1. AlRuLa2O6 (space group No. 123), pressure: 3 GPa: DFT (PBEsol) lattice constant a 3.835 Å, c-axis lattice parameter 7.657 Å, crystallographic density D_x 7.399 g/cm³, mean nearest-neighbor separation 2.047 Å
2. ThCr2Si2-type Ni2BaAs2, pressure: 6 GPa: PET-OMat-S (machine-learned potential) volume per atom 18.6 Å^3/atom
3. MnHgTe2 (space group No. 160), using the CdMnTe2 cell parameters: DFT (PBEsol) max. atomic spin moment m_s 4.294 μ_B
4. wurtzite SiGe (space group P63mc): DFT (PBEsol) electron effective mass 0.27 m0
5. cesium oxide (space group No. 166): HSE06@PBE calculated smallest direct gap 2.340 eV [experiment: smallest direct gap = 2.2 eV (powder, 4.2 K, optical absorption)]
6. Ba2Mn2Sb3Bi (space group I4mm), -3% biaxial strain in the (001) plane: PET-OMat-S (machine-learned potential) volume per atom 30.4 Å^3/atom
7. ordered Cd0.5Zn0.5S (space group No. 156): WC calculated smallest direct gap 1.286 eV
8. Cd5S4Se (space group R3m), at 6 GPa: vdW-DF-C09 electron effective mass 0.12 m0
9. ScYH6O6 (space group No. 174): DFT (PBEsol) crystallographic density D_x 3.562 g/cm³, mean nearest-neighbor separation 1.169 Å, lattice constant a 6.188 Å, c-axis lattice parameter 3.317 Å, mean Sc-site bond distance (CN = 6) 2.250 Å
10. tetragonal platinum(II) sulfide, (001) plane strained biaxially by +2%, remaining dimensions unchanged: GFN1-xTB (tight binding) (remark: doubtful: it relaxed to a cell whose proportions differ from the given one's by over 8%) strain energy per atom 10.57 meV atom⁻¹, average in-plane stress (tensile positive) 4.332 GPa
11. Pd3In5Al (space group P3m1): DFT (PBEsol) formation energy from the elements -0.42 eV per atom
12. MgTe (space group Fm-3m): PET-OMat-S+D3(BJ) (machine-learned potential) E − E_WZ -35.91 meV atom⁻¹